Computed values

In2Al2P3Bi (Pm, monoclinic) by DFT-PBEsol => calculated HOMO-LUMO gap 0.150 eV
Co2Cu (P-3m1), (10-10) surface, 6.4 Å film by MEAM (force field) => surface energy γ 1.85 J/m2
cubic BaCl2 (Fm-3m), (111) surface, 17.1 Å film by DFT-PBEsol => conduction band minimum below the vacuum level 1.65 eV
orthorhombic GeS (Pnma), sheet, 2 layers by HSE03 => calculated E_gap 1.93 eV; vs experimental value: GeS (Pnma): band gap 1.6 eV (nanostructure, 60 layers, absorption edge)
WZ GaAs by SevenNet-0 (machine-learned potential) => E_f -0.35 eV/atom; vs experimental value: GaAs (zincblende, F-43m): formation enthalpy -74.1 kJ/mol (298.15 K)
GaIn4PAs4 (R3m, rhombohedral) by DFT-PBEsol (remark: without LO-TO splitting) => maximum zone-center phonon frequency (no LO-TO splitting) 339 cm⁻¹
AlGaInAs3, film, in (11-20) orientation,, about 8 Å thick (on the ordered crystal's own axes), with P for the outermost As by HSE06@PBE => ionisation energy 5.55 eV
(100) PbGeSSe surface (Pmn2_1, orthorhombic), 4.0 Å film by DFT-PBEsol => ionisation energy 4.76 eV
Sn2Ge5Si (R3m), neutral Ge-on-Sn antisite (next to 4 Ge), 32-atom cell by DFT (r2SCAN) => average DOS within approximately ±0.4 eV of the Fermi level 0.057 states/eV per atom
Bi2GeO5 (Cmc2_1, orthorhombic), V(O)^× defect (1-fold site), 32-atom cell, from the pure elements by DFT (r2SCAN) => ΔE_f 3.13 eV
FeRu (C2/m) by DFT-PBEsol (remark: doubtful) => ΔE_mix vs. P63/mmc Ru and P63/mmc Fe 65.07 meV per atom
Al2PAs (R-3m), (11-20) surface, 9.1 Å film by RPBE => average DOS within approximately ±0.2 eV of the Fermi level 0.343 states/eV per atom
MgZnTe2 (P3m1), (11-20) surface, 4.4 Å film by DFT-PBEsol => ionisation energy 5.84 eV
(10-10) wurtzite InP surface, 14.3 Å film by DFT-PBE (remark: doubtful: it includes the strain energy of another functional's geometry) => surface energy γ 0.50 J/m2; vs experimental value: InP (F-43m): surface energy 0.86 J/m² ((110) face, fracture surface energy)
SnZrBa2O6 (Fm-3m, cubic) by SCAN (remark: doubtful) => hole effective mass (harmonic mean over directions) 1.227 m_0
RuO2 (P4_2/mnm, tetragonal) by DFT-PBEsol (remark: doubtful: the average over energy may be far from the value at the Fermi level itself, and can even change the other way) => average DOS within approximately ±0.4 eV of the Fermi level 0.641 states/eV per atom
(10-10) ZrN surface (P6_3/mmc, hexagonal), 11.0 Å film by DFT-PBEsol => surface energy γ 1.75 J/m2
MoTiHf2Si4 (Pm, monoclinic), Al(Si) defect (site 4 of 4), 1 in 16 by TPSS (remark: doubtful: it includes the strain energy of another functional's geometry) => substitution energy E_sub 0.68 eV
BiInAuNi2 (P3m1, trigonal), Bi(Ni)^× defect (next to 3 Au, 3 Bi, 2 In and 3 Ni), 30-atom cell by DFT-PBE => average DOS within approximately ±0.4 eV of the Fermi level 0.458 states/eV per atom
AgCrZrSe4 (P2/m) by DFT-PBE => cell parameter a 6.427 Å, b 3.763 Å, lattice parameter c 6.823 Å
W3MoS4Se4 (P3m1), Bi substituting for S (site 3 of 4), 1 in 12 by PBE+D3(BJ) => cell parameter a 3.223 Å, lattice parameter c 25.31 Å, ⟨d_NN⟩ (dopant site, 3-fold coordination) 2.887 Å, relative change in mean atomic volume 2.153 %
rock-salt AlAs (Fm-3m, cubic) by DFT-PBE => average DOS within approximately ±0.4 eV of the Fermi level 0.361 states/eV per atom
Al5PAs3Sb (R3m), (11-20) surface, 8.1 Å film by hybrid DFT (HSE06) => calculated direct gap E_g,dir 1.942 eV
HgPBr (Cm, monoclinic), ultrathin sheet, 1 layer by PBE+D3(BJ) => E_f 0.07 eV/atom
Ta2NbC3 (Immm), (010) surface, 8.9 Å film by DFT (LDA) => work function φ 3.88 eV
Zr4Sr2CaBaO12 (Imm2, orthorhombic) by rigid-ion Morse (force field) => ω_max(Γ) of the simulation cell 961.7 cm⁻¹
CdZnSeTe (R3m) by PET-OMAD-S (machine-learned potential) => atomic volume 28.0 A^3/atom
PtTiSi2 (Pmn2_1, orthorhombic) by DFT-PBEsol => atomic volume 14.2 A^3/atom
Lu2Si4TaNbO16 (P-4m2, tetragonal), V(O)^× defect (site 1 of 4), 24-atom cell, from the pure elements by SevenNet-0 (machine-learned potential) => ΔE_f 5.21 eV
ordered Hg0.5Zn0.5S (P3m1, trigonal) by hybrid DFT (HSE06) => calculated maximum gap around the Fermi energy 1.624 eV, calculated HOMO-LUMO gap 1.624 eV
rhombohedral BiI3 (R-3) by AM05 => calculated E_gap 2.39 eV; vs experimental value: band gap 1.7 eV
TaWS4 (P-6m2), V substituting for Ta, 1 in 4 by PBE+D3(BJ) => average DOS within approximately ±0.4 eV of the Fermi level 0.310 states/eV per atom, spin polarization around the Fermi energy -7.52 %, net spin magnetisation per cell 1.644 μB, largest local magnetic moment (spin contribution) 0.869 μB